Computed values

DFT (PBEsol) gives NiPd (P4mm) an average DOS within approximately ±0.4 eV of the Fermi level of 1.469 states/eV per atom, a spin polarization near EF of -54.65 %, a highest spin moment of any atom of 0.787 μ_B and a configurational energy relative to the ordered P4/mmm structure containing 22% unlike pairs of -3.118 meV atom⁻¹.

MACE-MPA-0 (machine-learned potential) gives In5P3Sb2 (Cm) ((001)-plane biaxial strain: +3.6%) a ΔE vs. the undeformed cell of 16.80 meV atom⁻¹ and a ⟨σ∥⟩ (tension positive) of 2.431 GPa.

DFT (PBEsol) predicts that GaAl4As5 (Cm) (-1% uniaxial strain along [001]) has an atomic volume of 22.8 Å3/atom.

GFN1-xTB (tight binding) gives wurtzite gallium monoarsenide an atomic volume of 24.1 Å3/atom. When GaAs (F-43m) is measured, the volume is 22.59 Å³/atom (diffraction).

DFT (PBEsol) gives calcite-type aluminium orthoborate (R-3c) (remark: without LO-TO splitting) a highest phonon wavenumber at q = 0 (without LO–TO splitting) of 1250 cm-1.

DFT (LDA) predicts that ZrGeSi2O8 (P2/m) has a me* of 0.67 m0.

DFT (PBE) predicts that O2SSmTi (P4/mmm) (using the LaTiO2S cell parameters) has an average nearest-neighbor distance of 2.245 Å and an average nearest-neighbor distance at the 12-coordinate Sm site of 3.025 Å.

WC gives manganese monotelluride (P63/mmc) ((0001)-plane biaxial strain: +2%) a magnetic moment per atom of 0.00 μB/atom.